r2SCAN run on (110) B10 Fe1 La2 surface (#55) finished: surface energy per unit area = 2.54 J/m2
PBEsol run on Be3 Ga2 O18 Si6 (#192) finished: magnetic moment per atom = 0.00 μB/atom
r2SCANh run on Cs8 I8 O48 Po1 Sn7 (#143) finished: crystallographic density D_x = 4.86 g/cm³
HSE06 run on B2 Ba1 Hf1 O6 (#148) finished: computed lowest direct bandgap = 6.61 eV
r2SCAN run on Hf3 Hg3 Os4 Zr3 (#160) finished: magnetic moment per atom = 0.00 μB/atom
G0W0 from r2SCAN (with r2SCAN's spin-orbit coupling added) run on Hf2 Se6 Th1 (#162) finished: minimum vertical band gap from one-shot GW with spin-orbit coupling = 2.54 eV, computed offset of the smallest direct gap above the band gap in G0W0 with SOC = 0.54 eV
r2SCAN run on HfNTe (P4/nmm), (101) surface (remark: perhaps lowered by a distortion) finished: surface energy per unit area = 0.24 J/m2
HSE06 run on Ge1 Hf2 S4 Te1 (#156) finished: computed energy band gap = 0.18 eV
an estimate of Ce³⁺'s light (r2SCAN+U ΔSCF and a learned potential's force constants) run on Al2 Ca1 Li2 N2 O2 (#84) finished: Ce(III) luminescence Stokes shift (est.) = 0.19 eV, estimated spectral width of each of the two luminescence bands of trivalent cerium at room temperature = 178 meV
r2SCAN run on Ga1 Ge2 Nd1 O7 (#14) finished: elongation of the Wulff polyhedron = 1.21, flatness of the Wulff polyhedron = 1.32, surface area fraction of the dominant form on the equilibrium crystal shape = 23 %, Wulff-averaged surface energy = 1.13 J/m2, formation energy at a particle size of 5 nm = -2.250 eV/atom, sphericity (Wulff construction) = 0.90
HSE06 run on As1 Ni1 O6 Sb1 (#149) finished: cell volume per atom = 10.6 Å³ per atom
r2SCAN run on Ga1 Pt1 (#62) finished: computed energy band gap = 0.00 eV; vs experimental value: Ga1 Pt1 (B20, P213): band gap 0 eV (a metal, no gap)
HSE06 run on CuCdGeO4 (P21/c) finished: computed lowest direct bandgap = 3.37 eV, crystallographic density D_x = 5.87 g/cm³, decomposition energy (negative if stable) = 14 meV atom⁻¹
r2SCAN run on Cu1 Ru1 (#166) finished: magnetic moment per atom = 0.00 μB/atom
HSE06 run on Cl10 Cr2 F2 K1 Tl3 V2 (#1) finished: computed lowest direct bandgap = 2.85 eV, computed E_g^SOC = 2.83 eV
r2SCAN run on (101) La2 Pd6 Si1 surface (#71) finished: E_vac − E_F = 3.92 eV
r2SCAN run on As3 Se6 Y7 (#162) finished: formation energy = -2.05 eV/atom
r2SCAN+rVV10 run on Al2 As1 Cs2 Rb1 Se3 (#11) finished: bulk modulus B = 21 GPa
r2SCAN run on spinel LiRh2O4 finished: shear modulus of elasticity = 21 GPa, tensile modulus = 60 GPa
r2SCAN run on N10 Zr7 (#12) finished: bulk modulus B = 133 GPa
HSE06 run on As12 Ga23 P11 Si2 (#156) finished: formation energy = -0.42 eV/atom
r2SCAN+rVV10 run on Li2TeO4 (Pbcn) finished: cell volume per atom = 10.1 Å³ per atom; vs experimental value: Li2TeO4 (P4122): volume 10.82 Å³/atom (diffraction)
r2SCAN run on Pt3CuAg2 (R-3m) finished: shear modulus of elasticity = 63 GPa, tensile modulus = 169 GPa
r2SCAN run on Hg1 In31 O48 (#2) finished: crystallographic density D_x = 7.14 g/cm³, decomposition energy (negative if stable) = 16 meV atom⁻¹, atomization energy per atom = 4.43 eV/atom